Within rev-vdW-DF2, a 3-atom ruthenium nucleus on the clean InP(110) surface (lowest form found, including any reaction with the surface) (remark: the same calculation in r2SCAN+rVV10 missed its lab check; an atom lies within the surface; it reacts with the surface, and a lower structure may well be missing) is found to have an E$_{b}$ = [n E$_{adatom}$/slab − E$_{cluster}$/slab − (n − 1) E$_{slab}$]/n of 0.69 eV and a formation energy per atom with respect to bulk metal of 0.67 eV.
Within transition-state theory on RPBE//r2SCAN+rVV10, the reaction GeCl4(g) → GeCl3* + Cl* (dissociative adsorption) at the two atoms of the upper terrace's last dimer (bare Si and bare Si) on otherwise H-covered Si(001)-2×1 with rebonded SB steps (4.73 nm² cell) (remark: r2SCAN+rVV10 missed its lab check on barriers) is found to have a log10 of the rate in s⁻¹ per unoccupied site for gas-phase reactant at 1 Torr crossing the barrier at 400 °C of -2.3, a log10 of the rate in s⁻¹ per unoccupied site for gas-phase reactant at 1 Torr crossing the barrier at 600 °C of -1.3, a log10 of the rate in s⁻¹ per unoccupied site for gas-phase reactant at 1 Torr crossing the barrier at 800 °C of -0.7 and a log10 of the rate in s⁻¹ per unoccupied site for gas-phase reactant at 1 Torr crossing the barrier at 1000 °C of -0.2.
Within r2SCAN meta-GGA, platinum at the coincidence interface joining Ru(0001) to β-Si$_{3}$N$_{4}$(0001) (one solute atom per 1.58 nm², matched at 25:3 surface cells, rotated by 30°, Si3N4 strained by 2.6% and 2.6%) (remark: not checked against measurements; an idealized interface, with no sites tried inside the Si3N4) is found to have a lowest segregation energy, referenced to a substitutional site in bulk Ru (negative values favour segregation) of -0.75 eV.
Within r2SCAN+rVV10, P42/nmc-phase ZrO$_{2}$ whose cation sites are 12.5% Tb and whose O sites are 3.12% vacant, the vacancies compensating the dopant (stress-free, one quasi-random Zr28Tb4O62 cell) (remark: not checked against measurements) is found to have a Hill-averaged bulk modulus of 187 GPa and a G$_{H}$ of 53 GPa.
Rh substituting for Ti in RuTi (Pm$\bar{3}$m, No. 221) (rich limits set by the pure elements or spontaneous vacancies, ignoring other compounds) was studied in optB86b-vdW on r2SCAN geometries (remark: not checked against measurements), where its defect formation energy of dissolved Rh, Ru-rich chemical potentials, bulk Rh reference equals 0.87 eV and its defect formation energy of dissolved Rh, Ti-rich chemical potentials, bulk Rh reference equals 2.40 eV.
Within r2SCAN ΔSCF on r2SCAN+rVV10 geometries, a C atom (in C2H5O; bonded to 3 H and C) of reacted EtOH (split into C2H5O (on Y) and H (on O)) on bare bixbyite Y2O3(111) (coverage 0.52 per nm²) (remark: not checked against measurements; other products may be lower) is found to have a C 1s binding energy shift referenced to gas-phase ethanol (C bonded to 3 H and C) of -0.54 eV, an initial-state part of the C 1s shift (relative to C bonded to 3 H and C in gaseous EtOH) of 0.86 eV and a final-state (screening) part of the C 1s shift (relative to C bonded to 3 H and C in gaseous EtOH) of -1.40 eV.
a bilayer of GaSe-type GaInS2 (S-In-Ga-S from the bottom) on GaSe-type GaInS2 (S-Ga-In-S from the bottom) midway between AbbA BaaB and AbbA CbbC stacking (sites lettered from the bottom, anions in capitals) was studied in rev-vdW-DF2 (remark: not checked against measurements), where its E$_{rel}$ vs. AbbA BaaB stacking equals 14.94 meV per unit cell and its spacing of the atomic planes bounding the van der Waals gap equals 3.116 Å.
hydrogen transfer from cyclo[CH$_{2}$CH$_{2}$CH$_{2}$CH$_{2}$CH]* to the Al-terminated D0_23-ZrAl$_{3}$(110) surface, giving cyclo[CH$_{2}$CH$_{2}$CH$_{2}$CHCH]* + H* was studied in r2SCAN+rVV10//rev-vdW-DF2 (remark: not checked against measurements), where its ΔE$_{r}$ (each adsorbed species calculated separately) equals 0.05 eV.
Within PBE0-D3(BJ)/SMD//B3LYP-D4, scission of the boron–oxygen bond of B(OH)$_{2}$-OSi(OH)$_{3}$, a cluster model of borosilicate glass, by HF$_{2}$⁻ accompanied by NH$_{4}$⁺ in water (3 further explicit waters, etchant at 1 mol/L, its parts already together, associative path) (remark: this method missed its lab check) is found to have a ΔG(INT1, adduct) at 25 °C relative to separated reactants of 8.6 kJ/mol.
The band of the bend of OH bonded to Si (mixed with the bend of OH bonded to Ru and Si; the lower in wavenumber of 2 such; one mode per cell) at the reacting site before the step O-H* + O-Ru(EtCp)* → (O)2Ru* + EtCpH (earlier: Ru(EtCp)(dmpd) binds at O-H and loses dmpd as Hdmpd; dmpd = 2,4-dimethylpentadienyl) on a-SiO$_{2}$ surface at a coverage of 4.1 OH/nm² (1.5 nm² cell) was studied in rev-vdW-DF2 (remark: such values missed their lab check in r2SCAN+rVV10; one small patch, and a learned potential made the glass), where its vibrational frequency in the harmonic approximation equals 951 cm^-1.
Within PBEsol at r2SCAN's lattice, C on Al's site next to La on Al's site in α-Al2O3 (R-3c) (charge -1, C1 symmetry, local vibrational mode: the 2nd highest of 2, an asymmetric O-C-O stretch) (remark: its lab check passed, but had no case like this) is found to have a vibrational frequency in the harmonic approximation of 1019 cm^-1.
An O atom (bonded to 2 In and 1 Zn; 1.82 Å from the defect) at interstitial H (charge -1; as a hydroxyl; nearest metals Zn at 2.5 Å, Zn at 2.6 Å, Zn at 2.7 Å, In at 2.9 Å and Zn at 3.2 Å) in In-Zn-O in the amorphous phase (In:Zn at. ratio 1:1) was studied in LAK on r2SCAN geometries (remark: such values missed their lab check; a learned potential made the glass; it may ionize in a larger cell; metals trap two of the electrons, and in HSE06 such forms are almost never as stable as charge +1), where its C_Q (e²qQ/h) of ¹⁷O equals 3.04 MHz.
Within r2SCAN meta-GGA, a Zn atom (with a share of the trapped electrons; neighbours O at 1.85, 1.85 and 1.99 Å; nearest metal Ga at 2.83 Å; 2.65 Å from the defect) at an O vacancy (charge 0; the missing O was bonded to 4 Zn; nearest metals Zn at 1.6 Å, Zn at 1.8 Å, Zn at 1.9 Å, Zn at 2.6 Å and Ga at 3.5 Å) in amorphous In-Ga-Zn-O (In:Ga:Zn = 1:3:6) (remark: such values missed their lab check; a learned potential made the glass) is found to have a zinc-67 quadrupolar coupling C_Q of 49.1 MHz and a η$_{Q}$ of 0.83.
Within r2SCAN+rVV10, one Ni atom adsorbed on the Co(0001) slab with an applied equibiaxial tensile strain of 1.5% (remark: this method missed its lab check on metal adatoms) is found to have an adatom adsorption energy, E$_{ads}$ = E(slab+atom) − E(slab) − E(atom) of -3.788 eV.
Mn substituting for Ti in antiferrodistortive SrTiO$_{3}$ (charge -2, spin 5/2, about Ci symmetry, nucleus: Mn with 6 O at 2.08 to 2.09 Å, part of the defect and with the most spin) was studied in HSE06 hybrid DFT (remark: some of the distortion may be the host's own), where its Voronoi atomic spin population ρ equals 4.501 electrons, its s-orbital spin population in the atom's PAW sphere equals 0.018 electrons, its p-orbital spin population in the atom's PAW sphere equals 0.022 electrons and its d-projected spin magnetization within the atom's PAW sphere equals 4.432 electrons.
A surface N atom (bonded to H and Si, and to Ta of the adsorbate; accepting an H bond from N, donating an H bond to N; level with the adsorbate-free surface's top heavy atom) beside the adsorbed product of the step N-Ta(NtBu)(NEt2)2* + NH3 → N-Ta(NtBu)(NH2)(NEt2)* + HNEt2 (earlier: Ta(NtBu)(NEt2)3 binds at N-H and loses NEt2 as HNEt2) on (0001) face of beta-Si$_{3}$N$_{4}$ bearing 6.0 NH$_{2}$ and 6.0 NH species per square nanometre (coverage 0.67 per nm²) was studied in HSE06 ΔSCF on r2SCAN+rVV10 geometries (remark: its lab check passed, but had no case like this; the product may have lower forms), where its binding energy E$_{b}$ of the nitrogen 1s level with respect to the vacuum level of the surface without adsorbates (calibrated to one measured line) equals 400.82 eV and its N 1s binding energy shift relative to the substrate peak equals 0.39 eV.
Within RPBE, TiO$_{2}$ (P4$_{2}$/mnm, No. 136) (rutile-type structure) is found to have a lattice parameter a of 4.687 Å and a c lattice constant of 2.979 Å. Measurements on it find a = 4.59, c = 2.96 Å (powder, X-ray diffraction).
RhCl(PF3)2 adsorbed on Rh(111) with an Zn precoverage of 15.9 nm⁻² (surface cell area 1.57 nm²) was studied in optB88-vdW//rev-vdW-DF2 (remark: the same calculation in rev-vdW-DF2 missed its lab check on clean surfaces; it may split as it lands), where its adsorbate binding energy (negative = attractive) equals -2.76 eV and its adsorption energy relative to that on the clean surface (positive = destabilized) equals 0.63 eV.
Within r2SCAN meta-GGA, Sn dissolved interstitially in a-Si:H with 10% H (Fermi level at mid-gap) (remark: not checked against measurements; a learned potential made the glass; no lower charge was tried) is found to have a most stable charge state of 0.00 e.
Within HSE06 hybrid DFT, In substituting for Al in GaAl$_{3}$P$_{4}$ (P$\bar{4}$3m, No. 215) (an ordered alloy) is found to have an only thermodynamically stable charge state of 0.00 e.
An O atom (bonded to 1 In and 3 Zn; 2.85 Å from the defect) at an O vacancy with one H 3.7 Å away (charge -1; as H on metal; the missing O was bonded to 4 Zn; the metals nearest to the vacant site are Zn at 1.3 Å, Zn at 1.7 Å, Zn at 1.7 Å, Zn at 2.8 Å and In at 3.3 Å) in In-Zn-O in the amorphous phase (In:Zn at. ratio 1:3) was studied in r2SCAN meta-GGA (remark: such values missed their lab check; a learned potential made the glass; it may ionize in a larger cell; metals trap two of the electrons, and in HSE06 such forms are almost never as stable as charge +1; includes a lasting rearrangement of the glass), where its C_Q (e²qQ/h) of ¹⁷O equals 2.33 MHz and its η$_{Q}$ equals 0.41.
Within LAK on r2SCAN geometries, anatase TiO2 (I41/amd) with W on 3.12% of the Ti sites (9.1×10²⁰ cm⁻³) (periodic array of neutral dopants, at the undoped r2SCAN lattice, no spin-orbit coupling) (remark: not checked against measurements) is found to have a ratio of free-electron concentration to dopant concentration of 2.
An O atom (bonded to 2 In and 1 Ga; to 1 In and 2 Ga without the defect; 3.30 Å from the defect) at an O vacancy with two H 3.5 and 4.1 Å away (charge 0; as two H on metals; the missing O was bonded to 1 In and 2 Ga; the metals nearest to the vacant site are Ga at 2.0 Å, In at 2.0 Å, Ga at 2.3 Å, In at 3.0 Å and In at 3.5 Å) in amorphous In-Ga oxide (In:Ga = 1:2) was studied in LAK on r2SCAN geometries (remark: such values missed their lab check; a learned potential made the glass), where its C_Q (e²qQ/h) of ¹⁷O equals 4.96 MHz.
An ordered monolayer of the silanetriol C12H25F3O3Si (O-H* + R-Si(OH)3 → O-Si(OH)2R* + H2O, R = 12,12,12-trifluorododecyl) on (0001) face of 4H-SiC fully covered with OH, one on each surface Si atom (4.88 molecules per nm², 2 per cell) was studied in rev-vdW-DF2 (remark: this kind of calculation missed its lab check; on the hexagonally stacked one of this polytype's two terraces; the silanes aren't cross-linked), where its monolayer thickness d between the uppermost atoms of the uncoated substrate and of the molecules, neglecting H equals 16.6 Å.